Computed values

According to DFT-PBE, HgCd₂I₆ in I4̄2m has a V/N of 60.2 Å^3/atom. According to r2SCAN+rVV10, ZrCoH3 in Cmcm has a V/N of 7.9 Å^3/atom. According to DFT-r2SCAN, AuGaSn in P4/nmm has a V/N of 22.0 Å^3/atom. At the DFT-PBE level, LiBaSb in P-6m2 shows a V/N of 32.2 Å^3/atom. In experiments on LiBaSb (P63/mmc), the volume is 31.22 Å³/atom (293 K, diffraction).